Calculated properties

formula  space group  case  method  remark  result  observed
tetragonal GaAlN₂  P4/mmm  +1.2% (001) biaxial strain  DFT-PBEsol  -  bulk modulus 234 GPa  -
ZnAl2Se4  I-4  -  HSE06@PBE  -  computed smallest direct gap 3.217 eV  band gap = 3.52 eV (13 K, optical energy gap)
L12 ZrIr3  Pm-3m  +3% biaxial strain in the (001) plane  DFT-PBEsol  -  density of states within about 0.2 eV of the Fermi level 0.687 states/eV per atom; mean Fermi velocity 5.238 10⁵ m/s; Drude plasma energy (mean over directions) 6.164 eV; Drude plasma energy (in the basal plane) 6.050 eV; Drude plasma energy (along c) 6.388 eV; resistivity times mean free path, ρλ (mean over directions) 7.839 10⁻¹⁶ Ω m²  -
Hf2TiC3  P-3m1  -  DFT-PBEsol  -  lowest optical phonon at the zone centre (negative if imaginary) 125.6 cm⁻¹; resistivity from phonons at 300 K (in the basal plane) 15.23 μΩ cm; resistivity from phonons at 300 K (along c) 13.64 μΩ cm; electron-phonon coupling constant λ 0.212; electrons' mean free path at 300 K 20.35 nm  -
rocksalt yttrium monoselenide  -  -  DFT-PBEsol  without LO-TO splitting  highest zone-center phonon 213 cm-1  -
rhombohedral Hf₂CP  R3̄m  -  DFT-PBEsol  -  density 11.26 g/cm³; mean distance to the nearest neighbour 2.393 Å; lattice constant a 3.406 Å; lattice constant c 17.61 Å; mean distance from the P site to its 6 nearest neighbours 2.595 Å  -
B33 nitinol  -  -  DFT-r2SCAN  -  volume 14 Å³/atom  TiNi (P21/m): volume = 13.73 Å³/atom (diffraction)
tetragonal TaSiC₂  P4̄m2  -  DFT-PBEsol  -  bulk modulus 217 GPa  -
cubic dicalcium germanide  -  -  DFT-PBE  -  Poisson's ratio (Hill average) 0.223; longitudinal speed of sound in a polycrystal 4.962 km/s; transverse speed of sound in a polycrystal 2.962 km/s; elastic Debye temperature 309.6 K  -
monoclinic Cd₂SeS  Cm  -  PET-OMAD-S (machine-learned potential)  -  transverse speed of sound in a polycrystal 1.712 km/s; elastic Debye temperature 193.1 K  -
W4Al2CN  P-3m1  -  WC  -  density of states within about 0.2 eV of the Fermi level 0.751 states/eV per atom  -
tetragonal NbCo₂Cu  P4/mmm  constrained to the NbCo₂Al lattice  DFT-PBEsol  -  mean distance to the nearest neighbour 2.507 Å; mean distance from the Cu site to its 8 nearest neighbours 2.468 Å  -
hexagonal MoIr₃  P6̄m2  -  DFT-r2SCAN  -  density of states within about 0.2 eV of the Fermi level 0.805 states/eV per atom; mean Fermi velocity 4.898 10⁵ m/s; Drude plasma energy (mean over directions) 6.756 eV; Drude plasma energy (in the basal plane) 7.476 eV; Drude plasma energy (along c) 5.017 eV; resistivity times mean free path, ρλ (mean over directions) 6.712 10⁻¹⁶ Ω m²  -
cubic magnesium silicide  -  -1.6% [111] uniaxial strain  B3LYP  doubtful: the step to a band edge, which was taken from another method's bands, may not hold here  computed band gap 1.1 eV  unstrained Mg2Si (antifluorite, Fm-3m): band gap = 0.77 eV (0 K, indirect)
trigonal ScInAlN₃  P3m1  constrained to the ScInGaN₃ lattice  DFT-PBEsol  -  mean distance to the nearest neighbour 2.193 Å; mean distance from the Al site to its 6 nearest neighbours 2.144 Å  -
α′-Ag3In  Pm-3m  at 5 GPa  PET-OMAD-S (machine-learned potential)  without LO-TO splitting  highest zone-center phonon 178 cm-1  -
tetragonal Cd₂BeSe₃  I4̄m2  -  DFT-PBEsol  -  elastic constant C13 51.29 GPa; elastic constant C33 87.70 GPa; elastic constant C44 25.47 GPa; Poisson's ratio (Hill average) 0.343; longitudinal speed of sound in a polycrystal 4.006 km/s; transverse speed of sound in a polycrystal 1.960 km/s  -
cubic boron arsenide  -  +1% (001) biaxial strain  PBE+D4  -  volume 14 Å³/atom  unstrained BAs (F-43m): volume = 13.63 Å³/atom (diffraction)
cadmium telluride  -  +0.5% (001) biaxial strain  DFT (LDA)  -  hole mass (harmonic mean over directions) 0.126 m_e; energy relative to the unstrained cell 0.189 meV/atom; mean in-plane stress, positive in tension 0.222 GPa  unstrained CdTe (F-43m): hole mass = 0.72 mₑ (of the heavy hole)
Ti2HfC3  I4/mmm  -  LDA (VWN)  -  density of states within about 0.2 eV of the Fermi level 0.143 states/eV per atom  -
B3 beryllium sulfide  -  -  AM05  -  Poisson's ratio (Hill average) 0.216; longitudinal speed of sound in a polycrystal 8.731 km/s; transverse speed of sound in a polycrystal 5.252 km/s; elastic Debye temperature 713.2 K  -
AlIn3P4  P-43m  -  DFT-PBEsol  -  volume 24 Å³/atom  -
δ′-niobium nitride  -  at 4 GPa  DFT-r2SCAN  -  volume 11 Å³/atom  NbN (P63/mmc) at ambient pressure: volume = 10.55 Å³/atom (diffraction)
BN  F-43m  at 16 GPa  PW91  -  computed smallest direct gap 9.001 eV  BN (hexagonal (layered), P63/mmc): smallest direct gap = 6.42 eV (film, 300 K, photocurrent excitation spectroscopy)